With r²SCAN, we obtain for TiPt2Cu (I4/mmm) a formation energy from the elements of -0.82 eV per atom. Calculations on ZnIn2SnP4 (I-42m) with r²SCAN yield a formation energy from the elements of -0.32 eV per atom. Calculations on Hf2ZnN (P63/mmc) with r²SCAN+rVV10 yield a formation energy from the elements of -1.08 eV per atom. With r²SCAN+U, we obtain for CrZrO4 (I41/a) a formation energy from the elements of -2.86 eV per atom. Calculations on FeSi-type RhSi with r²SCAN yield a formation energy from the elements of -0.80 eV per atom. Experimentally, it has a formation enthalpy of -122.17 kJ/mol. With r²SCAN+rVV10, we obtain for PbGeO3 (R-3) a formation energy from the elements of -1.69 eV per atom. With HSEsol, we obtain for orthorhombic Nb2Bi2SrO9 a formation energy from the elements of -2.40 eV per atom. Calculations on TiV3Ga2C2 (P3m1) with r²SCAN yield a formation energy from the elements of -0.65 eV per atom. With r²SCAN, we obtain for praseodymium cobalt germanide (PrCoGe3) (I4mm) a formation energy from the elements of -0.52 eV per atom. Calculations on ilmenite-type SnMgO3 with r²SCAN yield a formation energy from the elements of -2.32 eV per atom. Calculations on VCeO4F (C2/m) with r²SCAN+U yield a formation energy from the elements of -3.12 eV per atom. Calculations on InSiTe3 (R-3) with r²SCAN+rVV10 yield a formation energy from the elements of -0.30 eV per atom. With r²SCAN, we obtain for intermetallic MnIr2 (Immm) a formation energy from the elements of -0.23 eV per atom. With r²SCAN, we obtain for Mn2RhSn3 (Cmmm) a formation energy from the elements of -0.24 eV per atom. With r²SCAN, we obtain for ferroelectric LiNbO3 (R3c) a formation energy from the elements of -2.81 eV per atom. Experimentally, LiNbO3 (R3c) has a formation enthalpy of -1342 kJ/mol (rhombohedral, powder, 298 K, oxide melt solution calorimetry with thermochemical cycle). Calculations on yttrium cobalt germanide (YCoGe) (Pnma) with r²SCAN yield a formation energy from the elements of -0.63 eV per atom. Calculations on intermetallic Na3Ba2Cu2 (Cmmm) with rev-vdW-DF2 yield a formation energy from the elements of -0.05 eV per atom. With r²SCAN, we obtain for ScTaPt6 (P4/mmm) a formation energy from the elements of -0.95 eV per atom. With r²SCAN, we obtain for yttrium nickel zinc germanide (Y3NiZn3Ge2) (P-62m) a formation energy from the elements of -0.71 eV per atom. With r²SCAN+rVV10, we obtain for CaBr2·2H2O (Pbcn) a formation energy from the elements of -1.51 eV per atom. With r²SCAN+D4, we obtain for IrSbTe (P213) a formation energy from the elements of -0.49 eV per atom. With HSEsol, we obtain for Sr3Ga2O6 (R-3) a formation energy from the elements of -2.54 eV per atom. With r²SCAN, we obtain for LiCuO (I4/mmm) a formation energy from the elements of -1.30 eV per atom. In experiments on LiCuO (I4/mmm), the formation enthalpy is -391.9 kJ/mol (powder, 298 K, oxide melt drop solution calorimetry). Calculations on strontium cadmium oxide (SrCd3O4) (Imm2) with r²SCAN yield a formation energy from the elements of -1.61 eV per atom. Calculations on Ca4MgSn3 (I4/mcm) with r²SCAN+rVV10 yield a formation energy from the elements of -0.73 eV per atom. Calculations on silver indium fluoride (Ag6InF12) (R-3) with r²SCAN yield a formation energy from the elements of -1.60 eV per atom. Calculations on Sc2SbS (Pnma) with r²SCAN yield a formation energy from the elements of -1.63 eV per atom. With r²SCAN+rVV10, we obtain for Al2Ag2SeS3 (C2) a formation energy from the elements of -0.85 eV per atom. Calculations on Li2FeSiO4 (Pmn21) with r²SCAN yield a formation energy from the elements of -2.38 eV per atom. Calculations on Mg2MnSnO6 (R3) with r²SCAN yield a formation energy from the elements of -2.36 eV per atom. Calculations on LuSeO3Cl (Pnma) with r²SCAN yield a formation energy from the elements of -2.19 eV per atom. With HSE06+D3, we obtain for Zr3O3N2 (Cmcm) a formation energy from the elements of -2.71 eV per atom.